First-principles data

r2SCAN meta-GGA gives NdSc₃Zr₄O₁₄ (R3̄m) an average volume per atom of 12.6 Å^3/atom.

r2SCAN meta-GGA gives MgCdSeS (Pna2₁) an average volume per atom of 25.7 Å^3/atom.

HSE06 hybrid DFT predicts that Cu2MgGeSe4 (I-42m) has an average volume per atom of 22.9 Å^3/atom.

r²SCAN+rVV10 gives Hg₈Cd₇IrTe₈Se₈ (P1) an average volume per atom of 31.1 Å^3/atom.

r2SCAN meta-GGA gives Zr3TaZn8 (R3m) an average volume per atom of 16.0 Å^3/atom.

r2SCAN meta-GGA predicts that Mn₂Pd₃CuIn₂ (R3m) has an average volume per atom of 15.9 Å^3/atom.

r2SCAN meta-GGA predicts that La₁₀Sn₄O₃ (I4/mmm) has an average volume per atom of 27.5 Å^3/atom.

r²SCAN+U predicts that manganese dinitrate (Pa3̄) has an average volume per atom of 12.5 Å^3/atom. In experiments on it, the volume is 11.85 Å³/atom (diffraction).

r2SCAN meta-GGA gives pyrochlore calcium pyroantimonate an average volume per atom of 12.6 Å^3/atom. In the lab, it shows a volume of 12.27 Å³/atom (diffraction).

r²SCAN+rVV10 gives MgCl2 (Im-3m) an average volume per atom of 29.1 Å^3/atom. In the lab, MgCl2 (P-3m1) shows a volume of 22.68 Å³/atom (diffraction).

r2SCAN meta-GGA gives Ti₃₅Ta (P6̄m2) an average volume per atom of 17.3 Å^3/atom.

r2SCAN meta-GGA gives MgAl2Ge2 (P-3m1) an average volume per atom of 19.7 Å^3/atom.